LiNi4Sn5 [P-6m2]
functional: r2SCAN
magnetic moment: 0.00 μB/atom

CsKAsP2 [Fmmm]
functional: r²SCAN+rVV10
formation energy: -0.56 eV/atom

BaHfTe4 [C2/m]
functional: r²SCAN+rVV10
magnetic moment: 0.00 μB/atom

BaTiSi2O7 [P4bm]
functional: r2SCAN
volume: 14.0 Å³/atom
measured: BaTiSi2O7 (P-1): volume 13.37 Å³/atom (295 K, diffraction)

Cs3HgBr5 [I4/mcm]
functional: r²SCAN+rVV10
density: 4.72 g/cm³
energy above competing phases: 1 meV/atom
cohesive energy: 2.74 eV/atom

AgSiF5 [I-4]
functional: r2SCAN
magnetic moment: 0.00 μB/atom

SrYRh4 [F-43m]
functional: r2SCAN
density: 8.95 g/cm³
cohesive energy: 5.13 eV/atom
states at Fermi level: 0.687 per eV per atom

CsTlTeS2 [Cc]
functional: r²SCAN+rVV10
formation energy: -0.65 eV/atom

barium nitride hydride (Ba2NH) [R-3m]
functional: G₀W₀@r²SCAN (with r²SCAN's spin-orbit coupling added)
calculated least direct gap by G0W0 with spin-orbit coupling: 2.31 eV
calculated excess of the least direct gap over the band gap by G0W0 with spin-orbit coupling: 0.04 eV

AgScS2 [P63mc]
functional: r2SCAN
electronic permittivity: 8.51

Ba2Al2GeSi [P-6m2]
functional: r2SCAN
formation energy: -0.52 eV/atom

ThGeH [Cmcm]
functional: anisotropic Eliashberg theory in PBEsol
superconducting temperature by anisotropic Eliashberg theory: 1.7 K

RaZrO3 [Pm-3m]
functional: r²SCAN+rVV10
calculated band gap: 3.73 eV

L12 HoAl3
functional: phonons alone in r²SCAN, at 300 K
mean free path of electrons at 300 K in r2SCAN: 19.3 nm

SrBeSi [P-6m2]
functional: r2SCAN
plasma energy in r2SCAN: 2.52 eV
resistivity at 300 K of a square wire 8 nm wide in r2SCAN: 72.5 μΩ cm
phonon-limited resistivity at 77 K by Ziman's formula in r2SCAN: 5.10 μΩ cm
rise of the phonon-limited resistivity with temperature at 300 K in r2SCAN: 0.43 % per K
Drude lifetime of the electrons at 300 K in r2SCAN: 14.4 fs
ratio of the highest to the lowest resistivity by direction: 2.25

BaAl2Se4 [P4/nbm]
functional: r²SCAN+rVV10
density: 4.23 g/cm³
energy above competing phases: -56 meV/atom
cohesive energy: 4.45 eV/atom
measured: BaAl2Se4 (P4/nnc): density 4.18 g/cm³ (directly measured density)

Ra3Au2 [R-3]
functional: r2SCAN
formation energy: -0.59 eV/atom

KTlCl2 [P4/nmm]
functional: optB86b-vdW
formation energy: -1.65 eV/atom

BaSb2O6 [P-31m]
functional: HSE06
calculated least direct gap: 5.01 eV
density: 5.58 g/cm³
energy above competing phases: -181 meV/atom

Ti2Nb [P-3m1]
functional: r2SCAN
largest atomic moment: 0.64 μB
magnetisation: 0.00 T
size of the spin polarisation at Fermi level: 0.0 %
lead of parallel spins over the best other order: -6 meV per magnetic atom

Zr3Ti3NiTe2 [P-62m]
functional: r2SCAN
volume: 19.2 Å³/atom

Na2MgTiS4 [I-4]
functional: r²SCAN+rVV10
magnetic moment: 0.00 μB/atom

K2Ba2Pt [P3m1]
functional: r²SCAN+rVV10
formation energy: -0.34 eV/atom

CuBe2BS4 [Pna21]
functional: HSE06
volume: 14.3 Å³/atom